{"formula": "Rh₃TiZr₂", "sg": "#71", "xc": "DFT-r2SCAN", "longest distance from Ti to its first shell of neighbours [Å]": 2.693}
{"formula": "Ag₂C₂N₂SSe", "sg": "#6", "xc": "DFT-r2SCAN", "hole mass (harmonic mean over directions) [m_e]": 0.629}
{"formula": "Ta2NbSiC4", "sg": "P3m1", "xc": "DFT-PBEsol", "density of states within about 0.2 eV of the Fermi level [states/eV per atom]": 0.369, "shear modulus (Hill average) [GPa]": 75.08, "Young's modulus (Hill average) [GPa]": 201.6, "elastic constant C11 [GPa]": 339.5, "elastic constant C12 [GPa]": 138.2, "elastic constant C13 [GPa]": 160.4}
{"formula": "O₉Pb₃RuTiZr", "sg": "#38", "xc": "TASK", "density of states within about 0.4 eV of the Fermi level [states/eV per atom]": 0.112, "spin polarisation near the Fermi level [%]": -92.20, "largest spin moment on one atom [μB]": 1.480}
{"formula": "As₅S₃SbSe₆", "sg": "#8", "case": "uniaxially strained by -1.5% along [100]", "xc": "r²SCAN+D3(BJ)", "volume [Å³/atom]": 22.9}
{"formula": "HfTiFe3P2", "sg": "R3m", "xc": "DFT-PBEsol", "extinction coefficient at 193 nm": 2.404}
{"formula": "ordered Ta₀.₈₇₅Nb₀.₁₂₅", "sg": "#47", "xc": "DFT (LDA)", "density of states within about 0.2 eV of the Fermi level [states/eV per atom]": 1.412}
{"formula": "ordered GaTe₀.₅S₀.₅", "sg": "#123", "xc": "DFT-r2SCAN", "volume [Å³/atom]": 21.7}
{"formula": "BaCoGa₆", "sg": "#123", "xc": "DFT (LDA)", "density of states within about 0.2 eV of the Fermi level [states/eV per atom]": 0.451}
{"formula": "HI₂Sc", "sg": "#160", "case": "strained +1.5% in shear between [11̄00] and [0001]", "xc": "PET-OMat-S+D3(BJ) (machine-learned potential)", "energy relative to the unstrained cell [meV/atom]": 0.089, "shear stress [GPa]": 0.072}
{"formula": "Ag2HfCl6", "sg": "R-3", "xc": "rev-vdW-DF2", "elastic Debye temperature [K]": 147.0}
{"formula": "O₄SbTa", "sg": "#36", "lab value": "O4SbTa (Pnna): volume = 13.37 Å³/atom (diffraction)", "xc": "DFT-r2SCAN", "volume [Å³/atom]": 13.8}
{"formula": "MgO₃Ti", "sg": "#87", "lab value": "MgO3Ti (R-3): bulk modulus = 161 GPa (single crystal, high-pressure single-crystal X-ray diffraction)", "xc": "SevenNet-0 (machine-learned potential)", "bulk modulus [GPa]": 46}
{"formula": "Au₂CoTa₃Zn₆", "sg": "#65", "xc": "DFT-PBEsol", "remark": "not the ground state", "volume [Å³/atom]": 14.8}
{"formula": "Ca2Ni4AgBi3", "sg": "P-4m2", "xc": "r²SCAN+rVV10", "volume [Å³/atom]": 20.2}
{"formula": "O₉PbTi₄", "sg": "#5", "case": "constrained to the PbGe₄O₉ lattice", "xc": "GW (G0W0@HSE06)", "calculated smallest direct gap [eV]": 5.180}